* stannite-type Cu2ZnSiS4, +0.8% isotropic strain within the (110) plane: revTPSS theoretical lowest direct band-gap energy E_dir 1.324 eV [experiment: unstrained Cu2ZnSiS4 (wurtz-stannite, Pmn21): smallest direct gap 3.32 eV (300 K)]
* cubic CdCr2Te4 (space group Fd-3m): DFT (PBEsol) ΔEf -0.2 eV per atom
* Rb2Cu2STe (space group Amm2), +3% uniaxial strain along [010], other dimensions held: HSE06 hybrid DFT theoretical energy gap 2.5 eV
* Li3CrH6 (space group C2/m): HSE06 hybrid DFT ΔEf -0.3 eV per atom
* EuCu4P3 (space group P4/mmm): DFT (PBEsol) ΔEf -0.5 eV per atom
* trigonal Ni2PtAl3 (space group P3m1), -1% isotropic strain within the (10-10) plane: DFT (PBEsol) average DOS within approximately ±0.2 eV of the Fermi level 0.492 states/eV per atom, E_strained − E_unstrained 2.092 meV atom⁻¹, average in-plane normal stress (+ tensile, − compressive) -2.607 GPa
* tetragonal ZrNbSi2Sb2 (space group P4mm), lattice fixed to that of ZrNbSi2As2: M06-SX theoretical energy gap 0.0 eV
* C10H8 (space group P21/c), at 1.5 GPa: DFT-LDA theoretical lowest direct band-gap energy E_dir 3.017 eV [experiment: C10H8 (P21/c) at ambient pressure: optical gap 3.9 eV (lowest singlet exciton)]